| crystal | symmetry | system | experiment | theory | remark | result |
|---|---|---|---|---|---|---|
| SrMg2Ti2O7 | Imm2 | neutral missing O atom (next to 1 Mg and 2 Ti), 24-atom cell | - | PBEsol | doubtful: the moment doesn't fit the electron count, so bands are partly filled on this k-mesh | net spin moment of the cell 1.875 μB; largest spin moment on one atom 0.296 μB |
| Cd2P2O7 | P-1 | neutral Li at an interstitial site, 44-atom cell, from the pure elements | - | SevenNet-l3i5 (machine-learned potential) | - | formation energy -1.84 eV |
| Ba3SrSn2O8 | Amm2 | - | - | rigid-ion Morse (force field) | - | bulk modulus 102 GPa |
| TlPdF3 | Pm-3m | neutral F interstitial, 40-atom cell, from the pure elements | - | r²SCAN | doubtful | formation energy -0.89 eV |
| Pb7S4Se3 | C2/m | neutral S-on-Se antisite (site 1 of 2), 42-atom cell, from the pure elements | - | r²SCAN | - | formation energy -0.01 eV |
| Sr3Bi2Se6 | R-3m | As at the Bi position, 1 in 6 | - | r2SCAN+D3(BJ) | - | computed widest gap near the Fermi level 0.906 eV; computed gap between filled and empty levels 0.906 eV |
| Hg3Zn2Te5 | R3m | - | - | r2SCAN+D4 | - | volume 32.2 Å³ per atom |
| inverse trirutile WV2O6 | - | - | ordered moment 0.9 μB (for V, neutron powder diffraction) | r²SCAN | - | density of states within about 0.4 eV of the Fermi level 0.366 states/eV per atom; spin polarisation near the Fermi level 99.20 %; largest spin moment on one atom 1.566 μB |
| Nb12AlSi5C6 | P-62m | - | - | MS0 | - | volume 13.9 Å³ per atom |
| LiCa2AgCl6 | R3 | neutral Ag interstitial, 30-atom cell | - | LDA | doubtful | net spin moment of the cell 0.000 μB; largest spin moment on one atom 0.000 μB |
| AuSb | R-3m | Sn substituting for Sb, 1 in 14 | - | PET-MAD-S 1.6 (machine-learned potential) | - | substitution energy -0.08 eV |
| Rb2NaIrCl6 | I4/m | neutral missing Cl atom (6-fold site), 30-atom cell, from the pure elements | - | PBEsol | - | formation energy 2.92 eV |
| Cs4CrSe2S2 | C2 | - | - | HSE06 | - | density 3.753 g/cm³; mean distance to the nearest neighbour 2.825 Å; lattice constant a 15.41 Å; lattice constant b 7.166 Å; lattice constant c 7.157 Å; β of the conventional cell 115.6 ° |
| MgZrRh | P4/nmm | (100) surface, 6.5 Å film | - | LDA | doubtful: it includes the strain energy of another functional's geometry | surface energy 1.99 J/m² |
| Zr3Cr8Al | P3m1 | W at the Zr position (next to 12 Cr and 4 Zr), 1 in 9 | - | r2SCAN+SOC | - | substitution energy 0.17 eV |
| UPb2TeO8 | P2_1/c | - | - | AM05 | - | computed widest gap near the Fermi level 2.016 eV; computed gap between filled and empty levels 2.016 eV |
| In3GaAs4 | Amm2 | - | - | mBEEF | doubtful: it includes the strain energy of another functional's geometry | energy of mixing from InAs and GaAs in the P42/mnm structure 20.26 meV/atom |
| TiAs2-type HfSb2 | - | (010) surface, 18.7 Å film | - | rev-vdW-DF2 | doubtful: it includes the strain energy of another functional's geometry | surface energy 0.93 J/m² |
| ZrTiSe4 | P2/m | Gd at the Zr position, 1 in 4 | - | rVV10 | - | lattice constant a 6.034 Å; lattice constant b 3.752 Å; lattice constant c 6.527 Å; mean distance from the doped site to its 6 nearest neighbours 2.843 Å; change in volume per atom 1.595 % |
| In3Al2PSb4 | R3m | (11-20) surface, 8.8 Å film | - | PBEsol+D3 | - | electron affinity 3.81 eV |
| GaAl4N5 | Cm | neutral missing N atom (site 5 of 5), 50-atom cell, from the pure elements | - | SevenNet-l3i5 (machine-learned potential) | - | formation energy 5.97 eV |
| Y3Sc2InN6 | P-3m1 | neutral Sc on the Y site (site 1 of 2), 36-atom cell, from the pure elements | - | SOGGA | doubtful: it includes the strain energy of another functional's geometry | formation energy -0.10 eV |
| Hf3TiN4 | C2/m | O at the N position (site 1 of 5), 1 in 24 | - | BEEF-vdW | - | density of states within about 0.4 eV of the Fermi level 0.375 states/eV per atom |
| BaZnO2 | P3_121 | - | - | rigid-ion Morse (force field) | - | elastic constant C44 36.23 GPa; Poisson's ratio (Hill average) 0.330; longitudinal speed of sound in a polycrystal 4.509 km/s; transverse speed of sound in a polycrystal 2.270 km/s; elastic Debye temperature 294.4 K |
| Ta2WTiC4 | - | (100) film, about 9 Å thick, with Zr for the outermost Ti | - | r²SCAN | - | density of states within about 0.2 eV of the Fermi level 0.401 states/eV per atom |
| Mg4Zn4SeTe7 | Pmm2 | - | - | PET-OMat-S (machine-learned potential) | - | shear modulus (Hill average) 16.65 GPa; Young's modulus (Hill average) 43.71 GPa; highest zone-centre vibration of the computed cell 292.3 cm⁻¹; energy of mixing from Mg8SeTe7 and Zn8SeTe7 in the Pmm2 structure 14.22 meV/atom; Poisson's ratio (Hill average) 0.313; longitudinal speed of sound in a polycrystal 3.711 km/s |
| CdHg2STe2 | Imm2 | - | - | r²SCAN | - | lattice constant a 4.507 Å; lattice constant b 4.513 Å; lattice constant c 18.86 Å; density 6.935 g/cm³; mean distance to the nearest neighbour 2.713 Å; shortest distance between two atoms 2.594 Å |
| Mg2SnGe2O8 | C2/m | - | - | BLYP | - | hole mass (harmonic mean over directions) 2.982 m_e |
| MgVO3 | Cmcm | - | - | HSE06 | - | computed widest gap near the Fermi level 4.043 eV; computed gap between filled and empty levels 4.043 eV; largest spin moment on one atom 0.784 μB |
| LiNbO2 | R3m | Mo at the Nb position, 1 in 13 | - | r²SCAN | - | net spin moment of the cell 1 μB; largest spin moment on one atom 0.286 μB |
| BaFeS2O8 | P-3 | neutral missing O atom (4-fold site), 36-atom cell, from the pure elements | - | PBEsol | doubtful: the cell isn't fully relaxed | formation energy 2.87 eV |
| Ge2N2O | Cmc2_1 | Au at the Ge position, 1 in 12 | - | r²SCAN | - | computed widest gap near the Fermi level 1.554 eV; computed gap between filled and empty levels 0.706 eV |